With rev-vdW-DF2, we obtain for NbZrCGe (P-6m2) a density of states N(E) averaged over approximately EF ± 0.2 eV of 0.576 states/eV per atom.

With WC, we obtain for Ni1 Pd1 Si2 Zr1 (I-4m2) a density of states N(E) averaged over approximately EF ± 0.2 eV of 0.597 states/eV per atom.

With r²SCAN, we obtain for In1 Sc1 Y1 Zn1 (F-43m) a density of states N(E) averaged over approximately EF ± 0.2 eV of 0.684 states/eV per atom, an average Fermi velocity of 3.343 10⁵ m/s, a polarization-averaged intraband plasma energy of 3.318 eV and a direction-averaged resistivity scaling figure of merit (ρ0λ) of 17.96 10⁻¹⁶ Ω m².

Calculations on P1 Pb1 Ta1 (P4/nmm) with GGA-PBEsol yield a density of states N(E) averaged over approximately EF ± 0.2 eV of 0.448 states/eV per atom.

Calculations on Au1 Zn5 (P-62m) (-1.5% equibiaxial strain in (0001), other strain components zero) with GGA-PBEsol yield a density of states N(E) averaged over approximately EF ± 0.2 eV of 0.184 states/eV per atom, a ΔE vs. the undeformed cell of 5.733 meV per atom and an average in-plane stress (tensile positive) of -4.371 GPa.

With HSE, we obtain for manganese aluminum boride MAB phase (uniaxial strain ∥ [100]: -2%) a density of states N(E) averaged over approximately EF ± 0.2 eV of 0.119 states/eV per atom, an electron spin polarization in an energy window around EF of 99.36 %, a largest local magnetic moment (spin contribution) of 0.620 μB, a ΔE vs. the undeformed cell of 5.255 meV per atom and a uniaxial stress σ (positive in tension) of -9.270 GPa. Experiment gives unstrained Mn2AlB2 (Cmmm) an ordered moment of 0.71 μB (for Mn, 1.6 K, neutron powder diffraction).

Calculations on YHfZr2N (P4/mmm) (on the lattice of ScHfZr2N) with HSE yield a density of states N(E) averaged over approximately EF ± 0.2 eV of 0.756 states/eV per atom.

Calculations on Cu3 Mg1 Ni2 (P6/mmm) with HSE (remark: doubtful: the k-mesh, or the interpolation on it, may be too coarse) yield a density of states N(E) averaged over approximately EF ± 0.2 eV of 0.292 states/eV per atom.